Computed values

compound, space group, case, lab value, theory, remark, result
Mg3Zn2O5, C2/m, "(100) surface, 4.3 Å film", -, TPSS, doubtful: it includes the strain energy of another functional's geometry, surface energy 2.68 J/m²
(001)-oriented Mg4 O1 Sb2 surface, "I4/mmm, No. 139", 21.6 Å film, -, vdW-DF, -, work function 4.14 eV
Sn2GeS2Se3Te, -, sheet, -, PBE, doubtful, work function 5.35 eV
F6 K1 Ni1 Rb1, "F-43m, No. 216", -, -, LDA, doubtful, directionally averaged hole effective mass (harmonic mean) 7.997 m₀
(110)-oriented Ag1 Al2 Co1 surface, "P4/mmm, No. 123", 4.0 Å film, -, PBEsol, -, magnetization M 0.13 μ_B/atom
Al1 Si2 Y2, "Immm, No. 71", -, -, PBEsol, doubtful: it includes the strain energy of another functional's geometry, formation energy per atom -0.82 eV/atom
(100)-oriented Cu1 S2 surface, "Pnnm, No. 58", 11.8 Å film, -, PBE, -, surface energy 0.40 J/m²
GaS, P63mc, -, GaS (P63/mmc): volume = 21.57 Å³/atom (diffraction), PBE+D3(BJ), -, average volume per atom 21.5 Å3/atom
CuCrS2, R3m, "neutral Cr vacancy, under +3% of biaxial strain in the (0001) plane, 28-atom cell", -, PBEsol, -, average outward breathing displacement of the defect's nearest neighbours 0.044 Å; largest displacement of a host atom 0.292 Å
(0001)-oriented corundum-type In2O3 surface, "R-3c, No. 167", 7.2 Å film, "bulk In2O3 (corundum type, R-3c): band gap = 3.0 eV (approximate)", PBEsol, -, calculated band gap 1.65 eV
corundum (Al2O3), -, "neutral V(O) defect, 40-atom cell", "undoped Al2O3 (α (sapphire), R-3c): band gap = 8.8 eV", HSE06@PBE, -, calculated maximum bandgap in the neighbourhood of the Fermi energy 4.997 eV; calculated occupied-unoccupied gap 4.997 eV
TeSe5, P1, -, -, LDA, -, mixing energy relative to Te and Se in the P3121 structure -3.121 meV/atom
(11-20)-oriented Al1 Mg4 Sb1 surface, "R-3m, No. 166", 9.4 Å film, -, PBEsol+D3(BJ), -, work function 3.69 eV
Hf1 N7 Ti2 Zr4, "Cm, No. 8", "C(N) defect (next to 1 Hf, 2 Ti and 3 Zr), 7.14% C", -, r2SCAN, -, a 13.88 Å; lattice parameter b 3.181 Å; unit-cell parameter c 7.801 Å; mean distance between the dopant and its 6 nearest neighbours 2.224 Å; relative change in volume per atom 0.594 %
rock-salt CaSe, "Fm-3m, No. 225", "As(Se) defect, 1 in 16", -, PBEsol, "doubtful: the moment doesn't fit the electron count, so bands are partly filled on this k-mesh", total magnetic moment per cell 0.775 Bohr magnetons; largest atomic spin magnetic moment 0.198 Bohr magnetons
Mg4TeSSe2, I-42m, -, -, PET-MAD-S 1.6 (machine-learned potential), -, average volume per atom 27.0 Å3/atom
(010)-oriented Pd1 S1 Se1 surface, "Pca21, No. 29", 17.6 Å film, -, rev-vdW-DF2, doubtful: it includes the strain energy of another functional's geometry, surface energy 0.74 J/m²
Ge1 O6 Si2, "C2, No. 5", "Bi(Ge) defect, 1 in 4", -, PBE+D3(BJ), -, total magnetic moment per cell 1 Bohr magnetons; largest atomic spin magnetic moment 0.266 Bohr magnetons
S3 Se1 W2, "Cm, No. 8", "sheet, 1 layer", -, r2SCAN+rVV10, -, calculated band gap 1.96 eV
3R-GaSe, -, "sheet, 3 layers", GaSe (phase not stated): electron affinity = 3.35 eV, PBE+D3(BJ), doubtful, EA 4.06 eV
(010)-oriented Ni1 Pd1 Si2 surface, "Pmc21, No. 26", 5.8 Å film, -, PET-MAD-S 1.6 (machine-learned potential), -, surface energy 1.86 J/m²
C5 Ge1 Si6, "P31m, No. 157", "neutral C(Si) defect (site 1 of 3), 36-atom cell", -, RPBE+D3, -, calculated maximum bandgap in the neighbourhood of the Fermi energy 0.835 eV; calculated occupied-unoccupied gap 0.835 eV
Hf4 S5 Se3, "Cm, No. 8", "sheet, 2 layers", -, HSE06@PBE, -, calculated Eg (direct) 1.770 eV
Ge1 Se1, -, "neutral V(Se) defect in a sheet, 36-atom cell", -, r2SCAN, -, EA 3.67 eV